Ho2Te4O11 (C2/c): theory against experiment

### Volume
| source | value | notes |
|---|---|---|
| r2SCAN | 14.36 Å³/atom | calculated |
| experiment | 14.31 Å³/atom | diffraction |